Computed values

## orthorhombic Sb2Se3, under uniaxial strain of +2% in the [001] direction
r2SCAN+D3(BJ) results
cell volume per atom: 28.0 Å³/atom
experimental value: unstrained Sb2Se3 (Pnma): volume = 27.09 Å³/atom (diffraction)

## intermetallic Mg2Co3Ga (R-3m, rhombohedral), ε_biax = -2% in the (0001) plane
PBEsol+SOC results
electronic density of states near the Fermi level (within about 0.2 eV): 0.825 states/eV per atom
largest local magnetic moment (spin contribution): 1.294 μ_B
highest atom-resolved orbital moment mL in absolute value: 0.080 μ_B

## intermetallic Co4Pd (Immm, orthorhombic)
r2SCAN results
calculated density: 9.650 g cm⁻³
mean nearest-neighbour (NN) spacing: 2.457 Å
lattice constant a: 2.621 Å
unit-cell parameter b: 3.426 Å
c-axis length: 13.11 Å
avg. NN distance at the Pd site (12 neighbors): 2.624 Å

## barium lutetium palladium phosphide BaLuPd2P2 (P-3m1, trigonal), fixed BaLaPd2P2 cell
PBEsol results
electronic density of states near the Fermi level (within about 0.2 eV): 0.233 states/eV per atom
free-carrier plasma energy averaged over all directions: 3.665 eV
ab-plane unscreened plasma frequency: 4.477 eV
Drude plasma frequency for light polarized along c: 0.468 eV
orientation-averaged ρλ product: 26.64 10⁻¹⁶ Ω m²
ρ0λ within the basal plane: 17.86 10⁻¹⁶ Ω m²

## Pt4 S2 Se5 Te1 (P3m1, trigonal), ε_biax = +0.5% in the (0001) plane
optB88-vdW results
electronic density of states near the Fermi level (within about 0.4 eV): 0.275 states/eV per atom

## titanium silver sulfide TiAg3S4 (P-43m, cubic)
r2SCAN results
electronic density of states near the Fermi level (within about 0.2 eV): 0.594 states/eV per atom

## As1 Ga4 In2 N3 Sb2 (P1, triclinic)
r2SCAN results
ΔHf: -0.10 eV/atom

## TaPt3 (Pm-3m)
EAM (force field) results
remark: without LO-TO splitting
highest-frequency Γ mode without LO–TO splitting: 157 cm⁻¹

## B7 N1 P6 (I-4m2, tetragonal)
PET-OMAD-S (machine-learned potential) results
bulk modulus: 176 GPa

## intermetallic TaMo8 (I4/mmm, tetragonal), at p = 3 GPa
EAM (force field) results
cell volume per atom: 15.7 Å³/atom

## ordered Sn0.25Si0.75 (P-4m2, tetragonal), under uniaxial strain of -3% in the [100] direction
SCAN results
cell volume per atom: 22.8 Å³/atom

## B1 N4 Sb1 Si1 (R3, rhombohedral)
PBEsol results
remark: without LO-TO splitting
highest-frequency Γ mode without LO–TO splitting: 1220 cm⁻¹

## intermetallic LaAgAl6 (P4/mmm, tetragonal), fixed SrAgAl6 cell
r2SCAN+SOC results
calculated band-gap energy: 0.00 eV

## BaMnGe (P4/nmm), at 2 GPa
SevenNet-l3i5 (machine-learned potential) results
remark: doubtful: it relaxed to a cell whose proportions differ from the given one's by over 8%
cell volume per atom: 27.6 Å³/atom
experimental value: BaMnGe (P4/nmm) at ambient pressure: volume = 26.93 Å³/atom (diffraction)

## Ge1 Hf1 O8 Sn2 (Imm2, orthorhombic)
PBEsol results
remark: without LO-TO splitting
highest-frequency Γ mode without LO–TO splitting: 780 cm⁻¹

## ordered Cd0.25Zn0.75Se (P-4m2, tetragonal)
HSE06 results
calculated direct gap Eg,dir: 2.008 eV
experimental value: Cd0.25Zn0.75Se (alloy, F-43m): band gap = 2.46 eV (film, 15 K, photoluminescence)

## rubidium scandium telluride RbScTe2 (R-3m, rhombohedral), under uniaxial strain of +1% in the [1-100] direction
r2SCAN results
E_strained − E_unstrained: 0.500 meV atom⁻¹
uniaxial stress (+ tensile, − compressive): 0.466 GPa

## intermetallic MnPd2Ga (Fm-3m, cubic)
PET-OMat-S (machine-learned potential) results
frequency of the lowest Γ-point optical mode (negative values denote imaginary frequencies): 109.9 cm⁻¹

## intermetallic Co4Rh (I4/m, tetragonal)
optB88-vdW results
electronic density of states near the Fermi level (within about 0.4 eV): 1.356 states/eV per atom
electron spin polarization in an energy window around EF: -44.61 %
largest local magnetic moment (spin contribution): 1.727 μ_B

## Al1 Bi1 Ga1 P1 (Cc, monoclinic)
MACE-MPA-0 (machine-learned potential) results
remark: without LO-TO splitting
highest-frequency Γ mode without LO–TO splitting: 375 cm⁻¹

## intermetallic Zr3Ga (Pm-3n, cubic)
HSE06 results
calculated band-gap energy: 0.00 eV

## sodium calcium chloride Na2CaCl4 (Cmmm, orthorhombic)
BEEF-vdW results
bulk modulus: 18 GPa

## Pb5 S4 Se2 Sn1 (P-3m1, trigonal)
r2SCAN results
remark: doubtful
electron effective mass m*: 0.16 m₀

## tin lead carbide Sn2PbC (I-42d, tetragonal)
LDA results
stiffness matrix element C33: 98.57 GPa
stiffness matrix element C44: 59.65 GPa
highest phonon frequency at q = 0 for the cell used in the calculation: 511.8 cm⁻¹
polycrystalline Poisson's ratio ν (Hill average): 0.257
longitudinal sound velocity vl (polycrystalline): 3.960 km/s
aggregate shear-wave velocity VS: 2.266 km/s

## intermetallic Ti3RuZnCd (I4/mmm, tetragonal)
HSE06 results
electronic density of states near the Fermi level (within about 0.4 eV): 0.482 states/eV per atom
GH: 61.60 GPa
Hill-averaged Young's modulus: 161.2 GPa
highest phonon frequency at q = 0 for the cell used in the calculation: 302.7 cm⁻¹
polycrystalline Poisson's ratio ν (Hill average): 0.309
longitudinal sound velocity vl (polycrystalline): 5.524 km/s

## Hg3 K1 Na2 P1 Sb1 (R3m, rhombohedral), fixed KNa2Au3SbP cell
rev-vdW-DF2 results
electronic density of states near the Fermi level (within about 0.2 eV): 0.630 states/eV per atom

## Ga2 Mg1 Se2 Te2 (C2, monoclinic)
BEEF-vdW results
calculated band-gap energy: 1.35 eV

## S2 Se1 Te1 Zn4 (I-4, tetragonal), ε_biax = +2% in the (100) plane
PBEsol results
cell volume per atom: 22.3 Å³/atom

## MgZn4S5 (R3m)
r2SCAN+rVV10 results
cell volume per atom: 20.0 Å³/atom

## Cd2Ge2AsP3 (C2), +2% uniaxial strain along [100]
PET-OMat-S (machine-learned potential) results
remark: without LO-TO splitting
highest-frequency Γ mode without LO–TO splitting: 344 cm⁻¹

## gallium phosphide GaP (Pa-3, cubic)
PET-MAD-S 1.6 (machine-learned potential) results
average lattice thermal conductivity at room temperature: 28.19 W/m·K
directionally averaged lattice thermal conductivity at room temperature without isotope scattering: 28.85 W/m·K
experimental value: GaP (F-43m): thermal conductivity = 75.2 W/(m K) (300 K)

## PbCl2 (P21/m), +1.5% biaxial strain in the (100) plane, other dimensions held
r2SCAN results
remark: doubtful: the k-points may have missed a band edge, or a crossing of bands
calculated direct gap Eg,dir: 4.163 eV
experimental value: unstrained PbCl2 (orthorhombic, Pnma): band gap = 4.88 eV (298 K)